NaBeSb [P63/mmc, No. 194] by PET-OMat-S+D3(BJ) (machine-learned potential) -> atomic volume 21.8 Å3/atom; vs measured: volume = 23.10 Å³/atom (diffraction)
NaLiAg2HfS4 [P-42m, No. 111], biaxially strained by -1% in the (001) plane by PET-OMat-S (machine-learned potential) -> atomic volume 24.9 Å3/atom
Mo2RuNi [I4/mmm, No. 139] by r2SCAN -> atomic volume 13.7 Å3/atom
ZnIn2S2Se2 [P1], at 2 GPa by PBEsol -> atomic volume 23.7 Å3/atom
Ga2S2Te [I41md, No. 109], uniaxial strain ε = -3% along [100] by r2SCAN -> atomic volume 25.6 Å3/atom
SrMgAu5 [I-4m2, No. 119] by r2SCAN+D4 -> atomic volume 19.9 Å3/atom
Pt4SeS3 [I-42m, No. 121] by PET-MAD-S 1.6 (machine-learned potential) -> atomic volume 19.4 Å3/atom
Hf2AlN3 [Immm, No. 71] by HISS -> atomic volume 10.5 Å3/atom
PdAl2 [Fm-3m] by r2SCAN -> atomic volume 17.1 Å3/atom
RhPt4Au4 [I4/mmm, No. 139] by HSE06 -> atomic volume 16.0 Å3/atom
InTaO4 [C2/m] by HSE06 -> atomic volume 14.2 Å3/atom; vs measured: InTaO4 (P2/c): volume = 11.98 Å³/atom (diffraction)
MnCo2Ga3 [P4/mmm, No. 123] by r2SCAN -> atomic volume 12.3 Å3/atom
aluminum antimonide (AlSb) [F-43m, No. 216], uniaxial strain ε = +1% along [110] by PBEsol -> atomic volume 29.3 Å3/atom; vs measured: unstrained AlSb (F-43m): volume = 28.86 Å³/atom (diffraction)
HgInBr [F-43m, No. 216] by r2SCAN -> atomic volume 35.2 Å3/atom
potassium tantalate (KTaO3) [Pm-3m, No. 221] by rMS-RPBEl -> atomic volume 13.1 Å3/atom; vs measured: volume = 12.69 Å³/atom (298 K, diffraction)
InGeGaTe3 [Fmm2, No. 42] by HSE06 -> atomic volume 28.0 Å3/atom